DFT results

GeSi3O8 [Immm]
functional: GW (G0W0 from PBE)
calculated energy gap: 6.59 eV

CaCsH3 [Pm-3m]
functional: HSE06@PBE
calculated energy gap: 4.23 eV

ordered AlP0.8Sb0.2 [I-4]
functional: HSE06@PBE
calculated energy gap: 2.05 eV

cinnabar HgTe
functional: GW (G0W0 from PBEsol)
calculated energy gap: 0.58 eV
observed: HgTe (phase not stated): band gap 0.0 eV (zero-gap material)

AlGa4InN6 [Cm], -2% (010) biaxial strain
functional: HSE06@PBE
calculated energy gap: 3.00 eV

Ag5Li3O4 [C2/m], lattice fixed to that of In3Ag5O4
functional: GGA-PBEsol
calculated energy gap: 0.65 eV

half-Heusler NiTiSi, biaxially strained by -3.6% in the (110) plane, cell otherwise fixed
functional: GW (G0W0 from PBE)
calculated energy gap: 1.04 eV

TiZr2HfN4 [Pmm2], +3% (001) biaxial strain
functional: GGA-PBEsol
calculated energy gap: 0.00 eV

Ag3SBr [Fmm2]
functional: GGA-PBEsol
calculated energy gap: 0.33 eV
observed: Ag3SBr (cubic anti-perovskite, Pm-3m): band gap 0.97 eV (film, photothermal deflection spectroscopy)

rhombohedral Sb [R-3m], -2.25% uniaxial strain along [1-100]
functional: WC
calculated energy gap: 0.00 eV
observed: unstrained Sb (amorphous): band gap 0.1 eV

ordered TiSi0.75Ge0.25 [P2/m], -1.6% [001] uniaxial strain
functional: GGA-PBE
calculated energy gap: 0.00 eV

GeSi2N4 [Cc], -2% [001] uniaxial strain
functional: PBE+D3(BJ)
calculated energy gap: 3.45 eV

MoWS2Se2 [Pm]
functional: GGA-PBE
calculated energy gap: 0.78 eV
observed: MoWS2Se2 (alloy, P63/mmc): optical gap 1.74 eV (nanostructure, UV-Vis absorbance)

CuPt-ordered In2PAs [R3m]
functional: PBE+D3
remark: doubtful: so small a gap may close between the k-points
calculated energy gap: 0.08 eV

CdZnMg4O6 [Pm], -0.5% (001) biaxial strain
functional: PBE0
calculated energy gap: 4.90 eV

WTaSe4 [Pmmn]
functional: DFT-LDA
calculated energy gap: 0.00 eV

PbCd3S3Se [P3m1], lattice fixed to that of Cd3HgS3Se
functional: r²SCAN
calculated energy gap: 1.45 eV

KSbF6 [P42/mcm], P = 5 GPa
functional: HSE06@PBE
calculated energy gap: 7.68 eV

LaFeS3 [R3m], at 6 GPa
functional: LAK
calculated energy gap: 0.26 eV

rock salt LiI, P = 4 GPa
functional: GGA-PBEsol
calculated energy gap: 4.30 eV
observed: LiI (Fm-3m) at ambient pressure: band gap 6.4 eV

Bi2Sb2Te3Se3, sheet, +0.8% biaxial strain in its plane
functional: HSE06@PBE
calculated energy gap: 0.78 eV

ordered WS1.5Se0.5 [P-3m1]
functional: GW (G0W0 from PBE)
calculated energy gap: 1.13 eV

Sb2Te3, isolated sheet
functional: HSE
calculated energy gap: 1.04 eV

Mo4SSe7 [P3m1], +1% biaxial strain in the (0001) plane, other dimensions held
functional: GGA-PBE
calculated energy gap: 0.55 eV

ZrNbC2 [P4/mmm]
functional: PBE+rVV10L
calculated energy gap: 0.00 eV

PdAg2H2 [I4/mmm]
functional: DFT-LDA
calculated energy gap: 0.00 eV

anatase HfO2 [I41/amd]
functional: HSE06@PBE
calculated energy gap: 6.31 eV
observed: HfO2 (phase not stated): band gap 5.8 eV

ordered Ca0.5Sr0.5O2 [I422], +3% [001] uniaxial strain
functional: HSE06@PBE
calculated energy gap: 4.60 eV

Zn3CdS3Se [R3m], -1% [0001] uniaxial strain
functional: GGA-PBEsol
calculated energy gap: 1.40 eV

Bi4OSe5, isolated sheet
functional: PBE0@PBE
calculated energy gap: 2.12 eV

Ge2N2O [Cmc21]
functional: PBE0@PBE
calculated energy gap: 5.01 eV

Al2NP [P3m1], biaxially strained by -4.5% in the (0001) plane, cell otherwise fixed
functional: B3LYP
calculated energy gap: 0.38 eV